Simulation summary

CaYO(BO3) [Pnma] by AMSET without the carriers' screening of phonons (r²SCAN's bands fitted to HSE06's, with spin-orbit coupling) -> fraction of electron scattering due to polar phonons in the pure crystal at 900 K 99 %, thermoelectric power factor (PF) anisotropy ratio, best/worst axis, with electron doping optimised for the best axis (AMSET, T = 900 K) 15.2, peak n-type thermoelectric power factor S²σ at 900 K along the most favorable axis, from AMSET 3.2 μW/(cm K²), AMSET n-type conductivity at 900 K for n = 10¹⁹ cm⁻³ 5 S/cm, AMSET carrier mobility at an n-type doping level of 10¹⁹ cm⁻³ and T = 900 K 3 cm²/(V s)
Ba2GdNbO6 [I4/m], gap: own by r²SCAN, with independent particles -> thickness needed to block 193 nm light to OD 3 181 nm, Re(ñ) of the film at 193 nm 2.22, imaginary refractive index k of the film at 193 nm 0.58
FeCo5Al4 [R-3m], (10-17) facet by r²SCAN -> work function 4.54 eV
weberite Ca2Sb2O7 by r²SCAN+rVV10 -> bulk modulus B 160 GPa; vs observed: bulk modulus = 154.6 GPa (295 K, high-pressure X-ray diffraction to 9.23 GPa)